First-principles data

compound & symmetry & case & functional & remark & result & observed \\
\hline
CaLi2Si & Pm-3m, No. 221 & - & TPSS & doubtful: it includes the strain energy of another functional's geometry & formation energy -0.08 eV/atom & - \\
WCu & R-3m & - & LDA & - & formation energy 0.43 eV/atom & - \\
GeBiSbTe4 & - & two-dimensional structure, under an in-plane biaxial strain of +1% & WC & doubtful: the gap is so narrow that the bands may be inverted & mean electron effective mass 0.09 m_e & - \\
Li4Rh2HgPb & R3m & - & PBE & - & density of states within about 0.2 eV of the Fermi level 0.355 states/eV per atom & - \\
MoHfO5 & I4mm, No. 107 & P = 5 GPa & HSEsol & - & computed band gap 2.32 eV & - \\
Sn3TaSe8 & - & two-dimensional structure, under an in-plane biaxial strain of +3% & r2SCAN+rVV10 & doubtful & density of states within about 0.2 eV of the Fermi level 0.253 states/eV per atom & - \\
SrZrPd2Bi2 & R3m & +0.5% uniaxial strain along [1-100] & PBEsol & - & volume 24.9 Å³/atom & - \\
Mg2SO & P4/mmm, No. 123 & - & r2SCAN & - & formation energy -1.96 eV/atom & - \\
Zn5CdS5Se & P3m1, No. 156 & - & MACE-MPA-0 (machine-learned potential) & - & elastic constant C44 22.24 GPa; Poisson's ratio (Hill average) 0.313; longitudinal speed of sound in a polycrystal 4.780 km/s; transverse speed of sound in a polycrystal 2.495 km/s; elastic Debye temperature 297.7 K & - \\
CdTi2Si & Pmmm, No. 47 & strained +1.8% in shear between [010] and [100] & PBEsol & - & mean distance to the nearest neighbour 2.712 Å; shortest distance from Cd to its first shell of neighbours 2.858 Å; longest distance from Cd to its first shell of neighbours 2.929 Å & - \\
FeY3B7 & Cmcm, No. 63 & - & PBE & - & largest spin moment on one atom 0.000 μB & - \\
PtSnS4 & P-3m1, No. 164 & - & WC & - & hole mass (harmonic mean over directions) 1.293 m_e & - \\
ZnHg3Cd2Te6 & P3m1, No. 156 & P3m1 ordering, 40% unlike pairs & PET-OMAD-S (machine-learned potential) & - & energy relative to the P3m1 order with 20% unlike pairs 0.667 meV/atom & - \\
Mn2LaSi2 & I4/mmm, No. 139 & biaxial ε∥ = +1.5%, (001) plane & PBEsol & - & net magnetic moment 0.68 μB/atom & unstrained Mn2LaSi2 (ThCr2Si2 type, I4/mmm): saturation moment per atom 0.616 μB (powder, 4.2 K, at 20 kOe, Faraday method) \\
wurtzite ZnSe & P6_3mc, No. 186 & - & PBE & - & density 5.066 g/cm³; mean distance to the nearest neighbour 2.485 Å; lattice constant a 4.052 Å; lattice constant c 6.654 Å; mean distance from the Se site to its 4 nearest neighbours 2.486 Å & density 5.26 g/cm³ (wurtzite, 300 K), a = 4, c = 6.54 Å (hexagonal) \\
HfAlPbLaO6 & F-43m, No. 216 & - & r2SCAN & doubtful & mean electron effective mass 0.85 m_e & - \\
In2BSb3 & I-4m2, No. 119 & - & PET-OMat-S (machine-learned potential) & - & elastic constant C44 31.05 GPa & - \\
Al2GaAs3 & P3m1, No. 156 & biaxial ε∥ = +1.2%, (0001) plane & PET-MAD-S 1.6+D3(BJ) (machine-learned potential) & - & energy relative to the unstrained cell 3.124 meV/atom; mean in-plane stress, positive in tension 1.818 GPa & - \\
ZnCa2O3 & Immm, No. 71 & biaxial ε∥ = +3.6%, (001) plane & LDA & - & computed smallest direct gap 2.273 eV & - \\
ordered In0.5Al0.5P0.5As0.5 & Pmm2, No. 25 & - & PET-OMat-S (machine-learned potential) & - & formation energy -0.37 eV/atom & - \\
α-Sn & - & - & PET-OMat-S (machine-learned potential) & - & volume 36.8 Å³/atom & volume 34.19 Å³/atom (diffraction) \\
ScCuO2 & P-6m2, No. 187 & - & PW91 & - & volume 12.5 Å³/atom & ScCuO2 (P63/mmc): volume 12.74 Å³/atom (290 K, diffraction) \\
Pb2ZnSe3 & I4/mmm & - & PBE & doubtful & density of states within about 0.2 eV of the Fermi level 0.036 states/eV per atom & - \\
MnCoNi6 & P4/mmm & - & PBEsol & - & net magnetic moment 1.09 μB/atom & - \\